First-principles data

Within r²SCAN, InAl3P3As (space group Pmm2) (at 3 GPa) is found to have a V/N of 21.6 Å³ per atom.
CuAl3Sb2Te2 (space group P-4m2) was studied in HSE06, where its V/N equals 28.5 Å³ per atom.
Sc4ZrCu (space group P4/mmm) was studied in r²SCAN, where its V/N equals 22.1 Å³ per atom.
Within TM, Li2MgBr4 (space group Cmmm) is found to have a V/N of 22.6 Å³ per atom.
Within r²SCAN, AgYTe2 (space group R3m) is found to have a V/N of 36.7 Å³ per atom.
When unstrained BN (F-43m) is measured, the volume is 5.91 Å³/atom (diffraction). Within TM, cubic BN (ε_[001] = +2.4%, uniaxial) is found to have a V/N of 6.0 Å³ per atom.
ilmenite-type ZnTiO3 (space group R-3) (+2.4% biaxial strain in the (0001) plane) was studied in r2SCAN+D3(BJ)-ATM, where its V/N equals 10.5 Å³ per atom.
Within HSE06, TiVSi (space group P4/nmm) (ε_[100] = +2%, uniaxial) is found to have a V/N of 14.1 Å³ per atom.
Measurements on TiO2 (P42/mnm) find a volume of 10.38 Å³/atom (diffraction). TiO2(B) (space group C2/m) was studied in GGA-PBEsol, where its V/N equals 11.8 Å³ per atom.
Cd4SnSe5 (space group I4/mmm) was studied in GGA-PBEsol, where its V/N equals 23.0 Å³ per atom.
Within rVV10, ZrSn2S4Se2 (space group P3m1) is found to have a V/N of 24.5 Å³ per atom.
Within GGA-PBEsol, CdZnTe2 (space group Pmm2) (biaxially strained by +1% in the (001) plane) is found to have a V/N of 31.2 Å³ per atom.
Sr2MnO3 (space group Immm) (ε_[010] = -0.5%, uniaxial) was studied in HSE06, where its V/N equals 14.8 Å³ per atom.
Within GGA-PBEsol, V3Re (space group Fm-3m) is found to have a V/N of 13.2 Å³ per atom.
TaNbNi (space group P4/nmm) was studied in r²SCAN, where its V/N equals 15.5 Å³ per atom.
Within PET-OMat-S (machine-learned potential), Ti3Mo3Sb2 (space group R32) is found to have a V/N of 16.9 Å³ per atom.